{"formula": "Y₃CdAlS₇", "sg": "P6₃", "xc": "GGA-PBEsol", "unit-cell edge length a [Å]": 9.570, "c [Å]": 6.181, "ρ [g/cm³]": 4.272, "mean distance to the closest neighbouring atom [Å]": 2.487, "minimum distance from Al to its nearest neighbors [Å]": 2.253, "longest Al–neighbour distance in the first coordination sphere [Å]": 2.254}
{"formula": "GaAlO₃", "sg": "R32", "xc": "MACE-MPA-0 (machine-learned potential)", "average volume per atom [Å3/atom]": 9.3}
{"formula": "BiRuO₃", "sg": "P4mm", "xc": "GGA-PBE", "remark": "doubtful: it includes the strain energy of another functional's geometry", "E_form [eV/atom]": -0.68}
{"formula": "Y₃NbO₇", "sg": "Cmmm", "xc": "GGA-PBE", "E_form [eV/atom]": -3.31}
{"formula": "Ir₂PdNiSi₄", "sg": "Pm", "case": "shear strain of +3% between the [100] and [010] directions", "xc": "rev-vdW-DF2", "near-Fermi-level density of states (DOS, window half-width ≈ 0.2 eV) [states/eV per atom]": 0.269}
{"formula": "Li₂RhAl", "sg": "F4̄3m", "case": "at the lattice parameters of Li₂RhGa", "xc": "GGA-PBEsol", "near-Fermi-level density of states (DOS, window half-width ≈ 0.2 eV) [states/eV per atom]": 0.325, "avg. Fermi velocity v_F [10⁵ m/s]": 7.930, "direction-averaged ω_p [eV]": 6.611, "product of resistivity and electron mean free path, averaged over directions [10⁻¹⁶ Ω m²]": 9.450}
{"formula": "LaSbRu₂O₆", "sg": "R32", "xc": "CHGNet 0.3.0 (machine-learned potential)", "average volume per atom [Å3/atom]": 12.4}
{"formula": "Pb₂RuSnO₆", "sg": "Pmm2", "xc": "GGA-PBE", "average volume per atom [Å3/atom]": 13.6}
{"formula": "Ta3Mo2C5", "sg": "Immm", "case": "+1% biaxial strain in the (100) plane", "xc": "r2SCAN+SOC", "near-Fermi-level density of states (DOS, window half-width ≈ 0.2 eV) [states/eV per atom]": 0.436}
{"formula": "InGa3Se2S2", "sg": "P3m1", "case": "at 6 GPa", "xc": "PBE+D3(BJ)", "relative volume variation [%]": -11.90}
{"formula": "HfSSe", "sg": "P2/m", "case": "ε_biax = -1.5% in the (100) plane", "xc": "MACE-MPA-0+D3(BJ) (machine-learned potential)", "lowest optical-branch frequency at the BZ center (negative for an imaginary mode) [cm⁻¹]": 53.70}
{"formula": "magnesium oxide", "sg": "Fm3̄m", "xc": "r2SCAN+rVV10", "ρ [g/cm³]": 3.648, "mean distance to the closest neighbouring atom [Å]": 2.093, "unit-cell edge length a [Å]": 4.187, "mean Mg-site bond distance (CN = 4) [Å]": 2.093, "experiment": "density = 3.6 g/cm³ (periclase, specific gravity), a = 4.213 Å (face-centred cubic)"}
{"formula": "zinc selenide", "sg": "P4/nmm", "case": "ε_biax = -1.5% in the (001) plane", "xc": "PBEsol+D3(BJ)-ATM", "average volume per atom [Å3/atom]": 20.1, "experiment": "unstrained ZnSe (F-43m): volume = 22.76 Å³/atom (diffraction)"}
{"formula": "IrSn₂", "sg": "Fm3̄m", "case": "at a pressure of 3 GPa", "xc": "r2SCAN meta-GGA", "lowest optical-branch frequency at the BZ center (negative for an imaginary mode) [cm⁻¹]": 152.5}
{"formula": "orthorhombic BaCl2", "sg": "Pnma", "xc": "GGA-PBE", "average volume per atom [Å3/atom]": 31.2, "experiment": "volume = 29.24 Å³/atom (diffraction)"}
{"formula": "HfSn₂SiO₈", "sg": "Cmm2", "xc": "GGA-PBEsol", "isotropic aggregate V_S [km/s]": 3.940, "θ_D from elastic constants [K]": 586.7}
{"formula": "LaY₃O₆", "sg": "R3", "case": "ε_biax = -1% in the (0001) plane", "xc": "HSE06@PBE", "calculated minimum direct band gap [eV]": 6.446}
{"formula": "cubic perovskite lanthanum scandate", "sg": "Pm3̄m", "xc": "GGA-PBE", "calculated minimum direct band gap [eV]": 2.819, "experiment": "LaScO3 (Pnma): band gap = 6.0 eV (onset of optical conductivity)"}
{"formula": "CrIr₃", "sg": "Pm3̄m", "xc": "GGA-PBEsol", "lowest optical-branch frequency at the BZ center (negative for an imaginary mode) [cm⁻¹]": 125.5}
{"formula": "molybdenum phosphide", "sg": "P6̄m2", "case": "ε_biax = -2.4% in the (0001) plane", "xc": "GGA-PBE", "near-Fermi-level density of states (DOS, window half-width ≈ 0.2 eV) [states/eV per atom]": 0.360, "avg. Fermi velocity v_F [10⁵ m/s]": 6.654, "strain energy per atom [meV/atom]": 20.77, "average in-plane stress (tensile positive) [GPa]": -9.538}
{"formula": "dicobalt carbide", "sg": "Pnnm", "xc": "DFT-LDA", "average volume per atom [Å3/atom]": 8.6, "experiment": "volume = 9.38 Å³/atom (diffraction)"}
{"formula": "La₂Pd₃IrGa₄", "sg": "P4mm", "xc": "PET-MAD-S 1.6 (machine-learned potential)", "bulk modulus K [GPa]": 103}
{"formula": "AgIn", "sg": "P-6m2", "xc": "GGA-PBEsol", "unit-cell edge length a [Å]": 3.190, "c [Å]": 4.521, "ρ [g/cm³]": 9.278, "mean distance to the closest neighbouring atom [Å]": 2.916, "minimum distance from In to its nearest neighbors [Å]": 2.916, "longest In–neighbour distance in the first coordination sphere [Å]": 3.190}
{"formula": "La5NiSb3O16", "sg": "P-1", "xc": "PBE+U", "unit-cell edge length a [Å]": 5.656, "cell parameter along the b axis [Å]": 5.671, "c [Å]": 10.92}
{"formula": "AlH3", "sg": "Pnnm", "case": "+2% uniaxial strain along [100]", "xc": "vdW-DF", "average volume per atom [Å3/atom]": 10.3, "experiment": "unstrained AlH3 (Pnnm): volume = 9.52 Å³/atom (293 K, diffraction)"}
{"formula": "delta-tungsten mononitride", "case": "+0.8% uniaxial strain parallel to [11̄00]", "xc": "GGA-PBE", "unit-cell edge length a [Å]": 2.888, "c [Å]": 2.899, "ρ [g/cm³]": 15.77, "mean distance to the closest neighbouring atom [Å]": 2.204, "minimum distance from W to its nearest neighbors [Å]": 2.204, "longest W–neighbour distance in the first coordination sphere [Å]": 2.211, "experiment": "WN (hexagonal, WC type (Bh), P-6m2): a = 2.893, c = 2.826 Å (possibly oxygen-containing); unstrained WN (hexagonal, P-6m2): density = 15940 kg/m³"}
{"formula": "elpasolite CLLC", "xc": "PBE0@PBE", "calculated minimum direct band gap [eV]": 7.333}
{"formula": "ordered Ga₀.₂₅Al₀.₇₅", "sg": "Cmmm", "xc": "GGA-PBEsol", "remark": "without LO-TO splitting", "highest-frequency Γ mode without LO–TO splitting [cm⁻¹]": 334}
{"formula": "NaTaN₂", "sg": "R3̄m", "xc": "TPSS", "remark": "doubtful", "hole eff. mass (directional harmonic avg.) [mₑ]": 0.319}
{"formula": "Ge2S3Se", "case": "sheet", "xc": "LAK", "calculated minimum direct band gap [eV]": 0.954}
{"formula": "niobium phosphide", "sg": "I4₁md", "case": "at a pressure of 4 GPa", "xc": "GGA-PBEsol", "unit-cell edge length a [Å]": 3.302, "c [Å]": 11.19, "ρ [g/cm³]": 6.745, "mean distance to the closest neighbouring atom [Å]": 2.502, "minimum distance from P to its nearest neighbors [Å]": 2.502, "longest P–neighbour distance in the first coordination sphere [Å]": 2.508, "experiment": "NbP (tetragonal, I41md) at ambient pressure: density = 6.5 g/cm³ (298 K); NbP (β, I41md) at ambient pressure: a = 3.34, c = 11.408 Å"}
{"formula": "HfSnS₃Se", "sg": "Cm", "case": "ε_biax = +1% in the (001) plane", "xc": "rev-vdW-DF2", "remark": "doubtful", "near-Fermi-level density of states (DOS, window half-width ≈ 0.2 eV) [states/eV per atom]": 0.147}